formula & space group & case & functional & remark & result & observed \\
\hline
InAl4N3As2 & I-4m2 & - & PBEsol & - & elastic constant C33 137.8 GPa; elastic constant C44 40.64 GPa; Poisson's ratio (Hill average) 0.340; Vickers hardness (empirical estimate) 6.537 GPa; longitudinal speed of sound in a polycrystal 6.266 km/s; transverse speed of sound in a polycrystal 3.082 km/s & - \\
PdCo8 & I4/mmm & +3% biaxial strain in the (001) plane, other dimensions held & optB88-vdW & - & magnetic moment 1.52 μB per atom & - \\
Cd2LaCaSi2 & No. 44 & - & PBEsol & - & volume 23.2 Å³ per atom & - \\
Al7Cu & No. 2 & with the lattice vectors of AgAl7 & TM & - & density of states within about 0.2 eV of the Fermi level 0.364 states/eV per atom & - \\
Al5As2P3 & No. 160 & (0001) in-plane biaxial strain of -0.75% & r2SCAN & - & lattice constant a 3.900 Å; lattice constant c 48.31 Å; density 2.956 g/cm³; mean distance to the nearest neighbour 2.387 Å; shortest distance from Al to its first shell of neighbours 2.372 Å; longest distance from Al to its first shell of neighbours 2.453 Å & - \\
Co3Al2Ge & Cmmm & - & r2SCAN+rVV10 & - & volume 11.4 Å³ per atom & - \\
Zn2RuZr2 & No. 139 & - & PBEsol & - & volume 17.0 Å³ per atom & - \\
W2CSe2 & No. 166 & - & HSE12s & - & calculated band gap 0.00 eV & - \\
In4ZnAs4S & No. 160 & with the lattice vectors of ZnIn4P4S & MS1 & - & calculated band gap 0.26 eV & - \\
GaInNAs & No. 156 & - & PBEsol & - & lowest optical phonon at the zone centre (negative if imaginary) 31.10 cm⁻¹ & - \\
6H-lead iodide & No. 156 & - & rVV10 & - & volume 42.8 Å³ per atom & volume 41.84 Å³/atom (diffraction) \\
Re4S3Se5 & P3m1 & on the lattice of W4S3Se5 & rVV10 & without LO-TO splitting & highest zone-center phonon 346 cm⁻¹ & - \\